Simulation summary

We ran DFT (PBEsol) on the (110) ordered Nb0.5Ta0.5C surface (#123) (8.9 Å film) and found that its vacuum work function is 3.6 eV.
When the (10-10) alpha-Li3N surface (15.6 Å film) is calculated with DFT (r2SCAN), the CBM depth below vacuum is 1.6 eV.
When A15 Nb3Pb is calculated with DFT (r2SCAN), the largest normal-mode wavenumber at the simulation cell's Brillouin-zone center is 183.1 cm-1.
We ran DFT (PBEsol) on the (11-20) surface of PdPtSbBi (P3m1) (8.4 Å film) and found that its vacuum work function is 4.4 eV.
We ran PBE0@PBE on the (11-20) surface of In2AsP (P3m1) (6.3 Å film) and found that its E_vac − E_VBM is 6.1 eV.
We ran PBE+D3(BJ) on substitutional phosphorus on the selenium site in 1T-PtSe2 (1 in 18) and found that its lattice constant a is 3.763 angstrom, its cell length c is 4.791 angstrom, its average bond length at the dopant site (3 nearest neighbors) is 2.415 angstrom and its lattice volume change on a per-atom basis is -1.147 %.
We ran PBE+D3(BJ) on Mg2N6Si3Zn (#8) and found that its B0 is 165 GPa.
We ran DFT (r2SCAN) on neutral hydrogen in an interstitial position in Al2GaO6Sc (#146) (40-atom cell, from the pure elements) and found that its E_f is 3.6 eV.
When the (010) Ge2NiPd surface (#11) (5.3 Å film) is calculated with DFT (PBE), the vacuum work function is 4.4 eV.
When C2SiTa (#186) is calculated with DFT (PBE), the mean density of states in a window of roughly ±0.2 eV centred on EF is 0.355 states/eV per atom.
When neutral aluminum on the phosphorus site (site 2 of 2) in ordered AlP0.5As0.5 (#160) (32-atom cell, from the pure elements) is calculated with DFT (PBE), the E_f is 4.0 eV.
We ran DFT-LDA on the (11-20) AlO3Sc surface (#148) (10.0 Å film) and found that its theoretical band gap is 3.6 eV.
We ran r2SCAN+rVV10 on a free-standing 2D crystal of GeSb2Se2Te2 (#160) (1 layer) (remark: doubtful) and found that its E_vac − E_VBM is 6.0 eV.
We ran DFT (PBEsol) on the neutral nitrogen self-interstitial in ordered Sc0.8In0.2N (#71) (30-atom cell, from the pure elements) (remark: doubtful: it includes the strain energy of another functional's geometry) and found that its E_f is 2.7 eV.
When Sc3InGaN5 (R3m) is calculated with DFT (r2SCAN), the mean atomic volume is 11 Å3/atom.
We ran DFT (PBEsol) on the (001) alpha-Ge surface (14.4 Å film, hydrogen-capped) and found that its E_vac − E_VBM is 4.5 eV.
Experimentally, PS3Zn (C2/m) has a band gap of 3.5 eV. We ran HSE06@PBE on PS3Zn (#12) and found that its theoretical band gap is 3.2 eV.
We ran PBE+D3(BJ) on a free-standing 2D crystal of vulcanite (CuTe) (1 layer) and found that its average nearest-neighbour interatomic distance is 2.591 angstrom, its thickness between the outermost atoms is 3.904 angstrom, its lattice constant a is 3.171 angstrom and its cell length b is 3.957 angstrom.
We ran WC on the (001) surface of Mg3Zn2O5 (Immm) (7.5 Å film) and found that its theoretical lowest direct bandgap is 0.992 eV.
We ran SevenNet-l3i5 (machine-learned potential) on O4SnZn2 (#55) and found that its mean atomic volume is 12 Å3/atom.
We ran PBE+D3(BJ) on a free-standing 2D crystal of BiSb3Se2Te4 (#8) (2 layers) and found that its average nearest-neighbour interatomic distance is 2.985 angstrom, its thickness between the outermost atoms is 17.02 angstrom and its average interlayer distance d is 9.888 angstrom.
When a free-standing 2D crystal of SSeSnTe2Zr is calculated with SevenNet-l3i5 (machine-learned potential), the ΔE_mix vs. isostructural 2D ZrSnSSe3 and 2D ZrSnSTe3 is 17.87 meV atom⁻¹.
As measured, HfO2 (phase not stated) has an electron affinity of 2.7 eV. We ran DFT (PBE) on the (001) monoclinic HfO2 surface (#14) (7.8 Å film) and found that its CBM depth below vacuum is 3.0 eV.
When substitutional antimony on the tellurium site (next to 5 Mn and 1 Ni) in Mn3NiTe4 (#10) (25% Sb) is calculated with DFT (PBEsol), the mean density of states in a window of roughly ±0.4 eV centred on EF is 0.685 states/eV per atom, the electron spin polarization in an energy window around EF is -12.18 %, the total spin magnetic moment of the cell is 10.44 μB and the highest spin moment of any atom is 3.886 μB.
When ordered Ga0.4Al0.6As0.2Sb0.8 (#44) is calculated with DFT (PBE), the formation energy is -0.2 eV/atom.
We ran DFT (r2SCAN) on the (10-10) AuSnY surface (#186) (8.2 Å film) and found that its mean density of states in a window of roughly ±0.2 eV centred on EF is 0.440 states/eV per atom.
We ran DFT-LDA on substitutional carbon on the arsenic site (next to 2 Al, 2 Ga and 2 Sc) in Al2As4GaSc (#139) (1 in 16) (remark: doubtful: it includes the strain energy of another functional's geometry) and found that its substitution energy is 1.8 eV.
Measurements on GaP (P63mc) find a band gap of 2.19 eV (nanostructure, film, 10 K, photoluminescence excitation). We ran DFT (PBEsol) on the (11-20) wurtzite GaP surface (9.6 Å film) and found that its theoretical band gap is 1.5 eV.
Experimentally, BN (cubic, F-43m) has an electron affinity of -0.3 eV. We ran WC on a free-standing 2D crystal of BN (#42) (2 layers) and found that its CBM depth below vacuum is 1.8 eV.
When substitutional gallium on the aluminum site in α-AlNaO2 (1 in 16) is calculated with DFT (PBEsol), the substitution energy is 2.9 eV.
We ran DFT (PBEsol) on the (010) ordered In0.5Ga0.5N surface (#8) (6.7 Å film) and found that its E_vac − E_VBM is 5.6 eV.
Measurements on Nb2O5 (phase not stated) find an ionisation energy of 7.79 eV. We ran DFT (r2SCAN) on the (010) surface of Nb2O5 (Pmmn) (6.4 Å film) and found that its E_vac − E_VBM is 6.1 eV.